Measurements on unstrained BaSe (Fm-3m) find a volume of 35.94 Å³/atom (diffraction). PBEsol predicts that rock-salt BaSe (space group Fm-3m) (-1.5% [110] uniaxial strain) has a V/N of 35.0 Å³ per atom.